First-principles data

At the r2SCAN meta-GGA level, CuCr2S4 [Fd-3m] shows a bulk modulus of 98 GPa. According to r2SCAN meta-GGA, BaNi$_{3}$Ir$_{2}$O$_{12}$ [P$\bar{3}$] has a bulk modulus of 128 GPa. According to r2SCAN meta-GGA, Cs$_{4}$CdSbAs [R3m] has a bulk modulus of 11 GPa. At the r2SCAN meta-GGA level, PdVSe$_{4}$ [R$\bar{3}$m] shows a bulk modulus of 25 GPa. According to DFT (PBEsol), FeRuSi [Pnma] has a bulk modulus of 272 GPa. At the r2SCAN meta-GGA level, Ba$_{2}$Mn$_{3}$CuAs$_{3}$Te [P4/nmm] shows a bulk modulus of 50 GPa. At the r2SCAN meta-GGA level, Ti4Mn4N [P4/mmm] shows a bulk modulus of 106 GPa. At the r²SCAN+rVV10 level, Ba$_{5}$Bi$_{2}$O$_{2}$ [P4/mmm] shows a bulk modulus of 40 GPa. According to r2SCAN meta-GGA, NaGeRuO$_{5}$ [C2/c] has a bulk modulus of 103 GPa. At the r2SCAN meta-GGA level, GeTcO$_{4}$ [P2$_{1}$/c] shows a bulk modulus of 239 GPa. According to r2SCAN meta-GGA, Ti$_{2}$Se [P4/nmm] has a bulk modulus of 48 GPa. At the r²SCAN+U level, Y$_{4}$Cu$_{3}$WO$_{12}$ [P2$_{1}$2$_{1}$2] shows a bulk modulus of 136 GPa. According to r2SCAN meta-GGA, Ti$_{7}$Mn$_{8}$Ga [R3m] has a bulk modulus of 32 GPa. At the DFT-LDA level, NaPtBi [P6$_{3}$/mmc] shows a bulk modulus of 86 GPa. At the r2SCAN meta-GGA level, LaThCo$_{4}$B$_{4}$ [F222] shows a bulk modulus of 180 GPa. At the r²SCAN+rVV10 level, lithium bismuthide (Li$_{3}$Bi) [P6$_{3}$/mmc] shows a bulk modulus of 27 GPa. According to r2SCAN meta-GGA, Ba2ZnO3 [C2/c] has a bulk modulus of 83 GPa. At the r2SCAN meta-GGA level, KBa$_{11}$Ti$_{9}$V$_{3}$N$_{24}$ [Cmm2] shows a bulk modulus of 107 GPa. According to r2SCAN meta-GGA, Ba$_{2}$Ga$_{4}$Ge$_{13}$ [Fd$\bar{3}$m] (no spin) has a bulk modulus of 60 GPa. Measurements on FeGe (cubic B20, P213) find a bulk modulus of 130 GPa (295 K, high-pressure synchrotron powder diffraction). According to r2SCAN meta-GGA, iron germanide (FeGe) [Cmcm] has a bulk modulus of 105 GPa. According to r2SCAN meta-GGA, Mo$_{2}$CoNi$_{3}$Si$_{3}$ [Pnma] has a bulk modulus of 221 GPa. According to r²SCAN+rVV10, Li$_{5}$MgSbTe$_{2}$ [Imm2] has a bulk modulus of 30 GPa. According to DFT (PBEsol), Co$_{3}$Cu$_{5}$ [R$\bar{3}$m] has a bulk modulus of 192 GPa. According to r2SCAN meta-GGA, Na$_{2}$NiCoO$_{4}$ [C2/c] has a bulk modulus of 158 GPa. At the r2SCAN meta-GGA level, Ti$_{3}$Fe$_{3}$BeSi$_{2}$ [P$\bar{6}$2m] shows a bulk modulus of 137 GPa. At the r2SCAN meta-GGA level, MoCoB [Pnma] shows a bulk modulus of 329 GPa. At the r2SCAN meta-GGA level, TiTa$_{7}$Fe$_{4}$Ir$_{6}$Sn$_{8}$ [P$\bar{4}$2$_{1}$m] shows a bulk modulus of 180 GPa. According to r2SCAN meta-GGA, Fe$_{4}$AlGeO$_{8}$ [P2$_{1}$3] has a bulk modulus of 200 GPa. According to r2SCAN meta-GGA, Sc$_{2}$MnAlB$_{2}$ [Cm] has a bulk modulus of 97 GPa. At the r2SCAN meta-GGA level, Cs$_{5}$Se$_{2}$I [I4/mcm] shows a bulk modulus of 8 GPa. According to r2SCAN meta-GGA, TeO3 [Im-3] has a bulk modulus of 132 GPa. According to r2SCAN meta-GGA, CoNiPd$_{6}$Si$_{4}$ [P$\bar{6}$2m] has a bulk modulus of 182 GPa.